At the DFT (r2SCAN) level, Li2PtGa (#216) shows a volume of 13.7 Å³/atom. In experiments on it, the volume is 13.97 Å³/atom (diffraction).
At the MACE-MPA-0+D3(BJ) (machine-learned potential) level, Sc2InGaSe6 (#187) shows a volume of 25.2 Å³/atom.
According to PET-MAD-S 1.6 (machine-learned potential), delafossite AgInO2 (#166) has a volume of 14.7 Å³/atom. In experiments on it, the volume is 14.63 Å³/atom (diffraction).
According to PET-OMAD-S (machine-learned potential), Al3Ti2N3O4 (I-4m2) (at 8 GPa) has a volume of 10.3 Å³/atom.
According to MACE-MPA-0 (machine-learned potential), Ba2ZrSnO6 (#123) (ε_[110] = +1%, uniaxial) has a volume of 15.1 Å³/atom.
At the GFN1-xTB (tight binding) level, WS2 (P63/mmc) (+1.5% biaxial strain in the (0001) plane) shows a volume of 17.5 Å³/atom. In the lab, unstrained WS2 (P63/mmc) shows a volume of 17.68 Å³/atom (diffraction).
At the PET-OMat-S (machine-learned potential) level, Cu2O (Pn-3m) (+0.75% biaxial strain in the (001) plane) shows a volume of 13.1 Å³/atom. Experimentally, unstrained Cu2O (Pn-3m) has a volume of 12.97 Å³/atom (diffraction).
At the DFT (r2SCAN) level, In4GaPSb4 (Cm) (+1% biaxial strain in the (010) plane) shows a volume of 32.3 Å³/atom.
According to DFT-PBE, Ga3InO6 (Cm) (at 5 GPa) has a volume of 11.5 Å³/atom.
According to PBE+D3(BJ), TaAlF5 (#71) has a volume of 13.5 Å³/atom.
According to DFT (r2SCAN), PtPdGeSi (#6) (ε_[100] = +2.4%, uniaxial) has a volume of 15.8 Å³/atom.
At the PBE+D2 level, ZnSiN2 (#160) shows a volume of 10.6 Å³/atom.